With DD-RSH-CAM with spin-orbit coupling, we obtain for Ga8CuLi7Te16 (space group P-4, No. 81) a calculated electronic band gap of 2.4 eV.
With r2SCAN, we obtain for Ni2ThY2 (space group C2/m, No. 12) a bulk modulus of 65 GPa.
With HSE06+D3, we obtain for CoSiN2 (space group I-42d, No. 122) a calculated E_g^dir of 3.51 eV, a crystal density of 4.74 g/cm³ and a signed distance to the hull of all other phases (positive above) of -168 meV/atom.
With optB86b-vdW, we obtain for 1T-GeS2 a magnetization M of 0.0 μB/atom.
Calculations on ZnRbSb (space group P63/mmc, No. 194) with r²SCAN+rVV10 yield an E_f of -0.5 eV atom⁻¹.
In the lab, BaRuO3 (3C cubic perovskite, Pm-3m) shows a saturation moment per atom of 0.16 μB. With r2SCAN, we obtain for BaRuO3 (space group P321) a magnetization M of 0.0 μB/atom.
With r2SCAN, we obtain for BiPt3Fe2 (space group I4/mmm, No. 139) (remark: the magnetic order is undecided) a maximum local magnetic moment of 3.34 μ_B, a magnetization of 0.00 T, an absolute spin polarisation at the Fermi level of 0.00 % and a lowest energy among non-FM spin configurations, referenced to FM of -4 meV per magnetic atom.
Calculations on a (041)-oriented RuNiTc2 surface (space group Cmcm, No. 63) (non-spin-polarized) with r2SCAN yield a work function φ of 4.9 eV.
Calculations on Ir4Y3Ca3Ge2Si4 (space group Amm2, No. 38) with r2SCAN yield an E_f of -1.0 eV atom⁻¹.
With r²SCAN+rVV10, we obtain for a (210)-oriented NiLiSb surface (space group F-43m, No. 216) (non-spin-polarized) an E_surf of 1.0 J m-2.
With r2SCAN, we obtain for LaTiN2 (space group P4/nmm) an E_f of -1.7 eV atom⁻¹.
Calculations on a neutral Ag-site vacancy in SnAg2Ba8Te5 (space group I4/mmm, No. 139) with r²SCAN+rVV10 yield a vacancy-induced change in total magnetic moment of 0.89 μ_B.